- Na<sub>2</sub>Zn<sub>3</sub>(SeO<sub>3</sub>)<sub>4</sub> [C2/c], structure from r2SCAN relaxation: DD-RSH-CAM with spin-orbit coupling calculated band gap 7.05 eV
- cadmoindite (cadmium thioindate): r2SCAN lattice constant a 10.920 Å [experimental value: a = 10.797 Å]
- rock-salt lanthanum monosulphide [Fm-3m]: r2SCAN0 lattice constant a 5.872 Å [experimental value: a = 5.857 Å (rocksalt, powder XRD)]
- L10 iron platinum: BLYP longitudinal speed of sound 4.36 km/s, transverse speed of sound 2.25 km/s, Debye temperature 304 K [experimental value: FePt (L1_0, P4/mmm): Debye temperature = 340 K (correlated Debye model)]
- C14 Laves phase TaFe<sub>2</sub>: HSEsol volume 13.7 Å³ per atom
- Ca3Fe2Si3O12 [Ia-3d]: r2SCAN+D4 isotropic shear modulus 88.3 GPa, isotropic Young's modulus 223 GPa, isotropic Poisson's ratio 0.263, elastic constant C11 287 GPa, elastic constant C12 92.2 GPa, elastic constant C13 92.2 GPa [experimental value: shear modulus = 90 GPa (andradite, garnet, single crystal, 298 K, 96 mol% andradite), C11 = 289 GPa (andradite, garnet, single crystal, 298 K, 96 mol% andradite), C12 = 92 GPa (andradite, garnet, single crystal, 298 K, 96 mol% andradite)]
- lithium barium gallium selenide LiBa<sub>4</sub>Ga<sub>5</sub>Se<sub>12</sub> [P-42<sub>1</sub>c]: r2SCAN cohesive energy 3.90 eV per atom
- luberoite (Pt<sub>5</sub>Se<sub>4</sub>): PBEsol volume 18.4 Å³ per atom [experimental value: volume = 18.35 Å³/atom (diffraction)]
- normal spinel magnesium aluminium oxide: LAK lattice constant a 8.101 Å [experimental value: a = 8.09 Å]
- ZnCo<sub>2</sub>O<sub>4</sub> (zinc cobaltite) [Fd-3m]: r2SCAN+U highest phonon at Γ with LO-TO splitting 736 cm⁻¹
- post-perovskite calcium iridate: RPBE volume 11.9 Å³ per atom [experimental value: volume = 11.31 Å³/atom (293 K, diffraction)]
- AuCu3-type YPd<sub>3</sub>: rVV10 lattice constant a 4.159 Å [experimental value: a = 4.076 Å (ordered Cu3Au type)]